Calculated properties

According to DFT-r2SCAN, TlAuF₄ (P3₁, No. 144) has a heat of formation of -1.54 eV/atom.

At the DFT-r2SCAN level, K₂RhF₆ (P3̄m1, No. 164) shows a heat of formation of -2.46 eV/atom.

At the DFT-r2SCAN level, TiFeH₂ (Cmmm, No. 65) (ISPIN = 1) shows a heat of formation of -0.15 eV/atom.

According to r²SCAN+U, MnFeIn₄O₈ (F4̄3m, No. 216) has a heat of formation of -1.86 eV/atom.

According to DFT-r2SCAN, VNiOs₂ (Cmcm, No. 63) has a heat of formation of -0.20 eV/atom.

According to DFT-HSE06, Ag₂MgO₂ (P4₁2₁2, No. 92) has a heat of formation of -1.09 eV/atom.

At the r²SCANh level, Li₅O(O₂)F (P3m1, No. 156) shows a heat of formation of -1.99 eV/atom.

At the DFT-r2SCAN level, RbSrF₃ (R3̄, No. 148) shows a heat of formation of -3.62 eV/atom.

According to r²SCAN+rVV10, La₈Ru₄I₃ (R3̄m, No. 166) has a heat of formation of -0.69 eV/atom.

According to DFT-PBE, ordered Mg₀.₅Zn₀.₅O (I4₁/amd, No. 141) has a heat of formation of -1.99 eV/atom.

At the DFT-r2SCAN level, Na₂CaSiO₄ (P2₁/m, No. 11) shows a heat of formation of -2.73 eV/atom.

According to r²SCAN+rVV10, Na3SbSe3 (P213) has a heat of formation of -0.99 eV/atom.

At the DFT-r2SCAN level, TaNF (I4/mmm) shows a heat of formation of -2.08 eV/atom.

At the DFT-r2SCAN level, SrPt2As2 (P4/nmm) shows a heat of formation of -0.84 eV/atom.

According to DFT-r2SCAN, Hf₄CoNi (I422, No. 97) (ISPIN = 1) has a heat of formation of -0.25 eV/atom.

At the DFT-r2SCAN level, Rb₃AgO₂ (Ibam, No. 72) shows a heat of formation of -0.96 eV/atom.

According to DFT-PBE, NaCl (P42/mnm) has a heat of formation of -1.78 eV/atom. Experiment gives NaCl (Fm-3m) a formation enthalpy of -411.2 kJ/mol (298 K, Kubaschewski thermochemical tables).

According to DFT-PBE, KVH3 (Pm-3m) has a heat of formation of -0.04 eV/atom.

According to r²SCAN+rVV10, GdZn₃P₃ (P6₃/mmc, No. 194) has a heat of formation of -0.73 eV/atom.

According to DFT-r2SCAN, Mn₆Pt₉Cu₂Ga₂ (P4mm, No. 99) has a heat of formation of -0.61 eV/atom.

According to HSEsol, InP has a heat of formation of -0.32 eV/atom. Experiment gives InP (F-43m) a formation enthalpy of -75 kJ/mol (298 K, thermochemical tables).

At the DFT-PBE level, LiB₅S₂ (I422, No. 97) shows a heat of formation of -0.31 eV/atom.

At the DFT-r2SCAN level, Ag₂CoSe₂ (Ibam, No. 72) shows a heat of formation of -0.15 eV/atom.

According to r²SCANh, Lu₂ZnTiO₆ (P2₁/c, No. 14) has a heat of formation of -3.29 eV/atom.